First-principles data

DFT (PBEsol) predicts that spinel cadmium chromium sulfide (Fd-3m, no. 227) (FM) has a volume of 18.7 Å³/atom. In experiments on CdCr2S4 (Fd-3m), the volume is 19.05 Å³/atom (diffraction).
MACE-MPA-0 (machine-learned potential) predicts that N7NbTi2Zr4 (R-3m, no. 166) ((0001) biaxial strain, ε = -0.5%) has a volume of 11.2 Å³/atom.
CHGNet 0.3.0 (machine-learned potential) gives Al2LaLuO6 (R3, no. 146) ((0001) biaxial strain, ε = +0.5%) a volume of 10.8 Å³/atom.
RPBE predicts that S (P3121) (remark: doubtful: it relaxed to a cell whose proportions differ from the given one's by over 8%) has a volume of 35.1 Å³/atom. In the lab, S (Fddd) shows a volume of 25.52 Å³/atom (diffraction).
PET-OMat-S+D3(BJ) (machine-learned potential) gives As4Li7Nb (C2/c, no. 15) a volume of 17.5 Å³/atom.
DFT (PBE) predicts that Co3NbRh3W (P-4m2, no. 115) has a volume of 13.3 Å³/atom.
DFT (PBE) gives In2V2O3S3 (C2) (no spin) a volume of 16.7 Å³/atom.
MACE-MPA-0 (machine-learned potential) gives GeN2OSi (Cm, no. 8) ((001) biaxial strain, ε = -1%) a volume of 12.9 Å³/atom.